Computed values

When Sb replacing Pt (site 1 of 3) in a sheet of ordered PtS₀.₂₅Se₁.₇₅ (substituted fraction x = 1/8) is calculated with PBEsol (remark: doubtful: it includes the strain energy of another functional's geometry), the energy of substitution is 0.92 eV. We ran PBEsol on the (001) surface of rock-salt ZrN [Fm3̄m] (13.8 Å slab) and found that its density of states N(E) averaged over approximately EF ± 0.2 eV is 0.285 states/eV per atom. We ran AM05 on β-Pt₂Si and found that its density of states N(E) averaged over approximately EF ± 0.4 eV is 0.216 states/eV per atom. We ran r²SCAN on InGaAl6As8 [P1] (remark: doubtful) and found that its electron effective mass is 0.33 m0. When orthorhombic VCu₃Se₂S₂ [Cmm2] is calculated with PBEsol (remark: doubtful: it includes the strain energy of another functional's geometry), the excess enthalpy over a mechanical mixture of P4̄3m Cu₃VS₄ and P4̄3m Cu₃VSe₄ is -3.275 meV atom⁻¹. We ran LDA on the (110) surface of L10 NiCu [P4/mmm] (3.4 Å film) and found that its WF is 5.33 eV. When cubic CaCl₂ [Fm3̄m] is calculated with LDA, the cell volume per atom is 23.3 Å3/atom. When CaCl2 (Pnnm) is measured, the volume is 28.09 Å³/atom (diffraction). We ran r2SCAN+rVV10 on Sb replacing Te (site 2 of 2) in trigonal Ga₃InTe₂S₂ [P3m1] (substituted fraction x = 1/8) (remark: doubtful: the moment doesn't fit the electron count, so bands are partly filled on this k-mesh) and found that its total spin magnetic moment of the cell is 0.556 μ_B and its max. atomic spin moment ms is 0.120 μ_B. We ran r2SCAN+rVV10 on a 2D sheet of 1T-SnSSe (thickness of 2 layers) (remark: doubtful) and found that its ionisation energy is 6.68 eV. We ran PBE on the (100) surface of tetragonal Pb₄HgPt [I422] (11.3 Å slab) and found that its nearest-neighbor distance averaged over all atoms is 2.946 Å, its height difference between the highest and lowest nuclei in the film is 9.442 Å and its smallest interatomic separation is 2.846 Å. When rutile VO₂ [P4₂/mnm] is calculated with LDA, the density of states N(E) averaged over approximately EF ± 0.2 eV is 0.530 states/eV per atom, the spin polarization P close to the Fermi level is 66.63 % and the max. atomic spin moment ms is 1.050 μ_B. We ran MACE-MPA-0 (machine-learned potential) on In2AlGaO6 [Cm] and found that its Voigt–Reuss–Hill shear modulus is 58.90 GPa, its polycrystalline Young's modulus (Hill) is 153.8 GPa, its highest zone-center phonon frequency of the computed cell is 722.9 1/cm and its excess enthalpy over a mechanical mixture of C2/m InAlO₃ and C2/m InGaO₃ is 6.41 meV atom⁻¹.